1. ScIn2N3(11-20) slab [P3m1], 7.0 Å thick film: r2SCAN meta-GGA average nearest-neighbor distance 2.074 angstrom, film thickness (nucleus to nucleus) 5.444 angstrom, shortest interatomic distance 1.992 angstrom
2. Lu2C3N6 [R32]: DFT (PBEsol) atomic volume 15.1 Å^3/atom; vs experimental value: volume = 15.16 Å³/atom (293 K, diffraction)
3. orthorhombic LaTiO3 [Pnma]: PBEsol+DMFT max. long-lived d moment (PM state) 0.418 μB, highest instantaneous on-site magnetic moment of the d electrons 1.348 μB, mass enhancement m*/m 1.791
4. TaMn2Si(110) slab [Fm-3m], 6.2 Å thick film: DFT (PBEsol) WF 4.63 eV
5. CoAgCu4 [P4mm], neutral Ag-on-Co antisite, 54-atom cell, from the pure elements: r2SCAN+rVV10 (remark: doubtful: it includes the strain energy of another functional's geometry) E_form -0.09 eV
6. KHS(110) slab [Pmc21], 4.1 Å thick film: DFT (PBEsol) surface formation energy 0.06 J m-2
7. Y6AuAg5 [P2/m]: PET-OMat-S (machine-learned potential) formation enthalpy -0.44 eV/atom
8. Ca2Pt6Si3 [P31m]: r2SCAN meta-GGA density of states within about 0.4 eV of the Fermi energy 0.359 states/eV per atom
9. Sr4AsPClBr [P2/m]: HSE06 hybrid DFT avg. distance from P to its 6 NNs 3.000 angstrom, avg. distance from As to its 6 NNs 3.052 angstrom
10. ScPb2BiO6 [P21/c]: r2SCAN+rVV10 calculated largest gap near EF 1.682 eV, calculated energy separation between the highest filled and lowest empty states 1.682 eV
11. Ni3Ti-type ZrPt3, substitutional Hf impurity at the Zr site (Hf_Zr) (site 2 of 2), 1-in-8 replacement: r2SCAN+D3(BJ)-ATM substitution energy -0.12 eV
12. Sr3Ru4Sn4 [I-42m], neutral Sr interstitial (Sr_i), 33-site supercell, all Δμ = 0 relative to the elemental phases: DFT (PBEsol) E_form 2.26 eV